Calculated properties

According to DFT (LDA), half-Heusler NbCoSb (+1.6% equibiaxial strain in (001)) has a volume of 17.0 Å³/atom.

According to PET-OMat-S (machine-learned potential), Y3Ga8 (Immm) has a lowest optical phonon at the zone centre (negative if imaginary) of -41.38 cm⁻¹.

At the PW91 level, Y4Pd4AlBi (P4/m) (+1.5% uniaxial strain along [100]) shows a volume of 22.4 Å³/atom.

At the PBE+U level, orthorhombic Mg$_{2}$V$_{2}$CrO$_{8}$ (No. 64) shows a net magnetic moment of 0.31 μB/atom.

At the PBE0@PBE level, CdZnSe2 (R3m) shows a computed smallest direct gap of 2.276 eV. In experiments on CdZnSe2 (alloy, F-43m), the band gap is 2.1 eV (experimental value quoted from Adachi's 2009 compilation).

At the GFN1-xTB (tight binding) level, hexagonal MoSSe (No. 187) (-0.8% equibiaxial strain in (0001)) (remark: doubtful: it relaxed to a cell whose proportions differ from the given one's by over 8%) shows an energy relative to the unstrained cell of 1.299 meV/atom and a mean in-plane stress, positive in tension of -1.396 GPa.

According to PET-OMat-S (machine-learned potential), rhombohedral ordered In$_{0.5}$Sc$_{0.5}$N (No. 160) has a volume of 15.4 Å³/atom.

According to r²SCAN+rVV10, trigonal Ga$_{5}$BN$_{4}$As$_{2}$ (No. 156) (remark: doubtful: it includes the strain energy of another functional's geometry) has a formation energy of -0.37 eV/atom.

According to DFT (LDA), tetragonal K$_{2}$Ca$_{2}$AsP (No. 99) (remark: without LO-TO splitting) has a highest zone-center phonon frequency of 256 cm-1.

At the MACE-MPA-0 (machine-learned potential) level, trigonal MoNi$_{2}$Si$_{6}$ (No. 164) (at p = 5 GPa) (remark: doubtful: it relaxed to a cell whose proportions differ from the given one's by over 8%) shows a volume of 13.6 Å³/atom.

According to DFT-PBEsol, Nb$_{7}$Co$_{6}$ mu phase (-2% equibiaxial strain in (0001)) has a volume of 13.5 Å³/atom.

At the DFT-PBE level, Li2MnF6 (P-31c) (spins ferromagnetic) shows a volume of 10.8 Å³/atom. Measurements on Li2MnF6 (P-3m1) find a volume of 10.44 Å³/atom (diffraction).

At the DFT-HSE06 level, cubic Sn$_{2}$ScTaO$_{6}$ (No. 225) shows a computed band gap of 2.77 eV.

According to PET-OMAD-S (machine-learned potential), rhombohedral SnCSi$_{6}$ (No. 160) (remark: without LO-TO splitting) has a highest zone-center phonon frequency of 580 cm-1.

According to DFT-r2SCAN, ZnIn2O4 (Pnma) (at 6 GPa) has a volume of 12.3 Å³/atom.

At the WC level, trigonal CoCu (No. 156) (+0.75% equibiaxial strain in (0001)) shows a density of states within about 0.2 eV of the Fermi level of 0.719 states/eV per atom, a spin polarisation near the Fermi level of -52.65 % and a largest spin moment on one atom of 1.659 μB.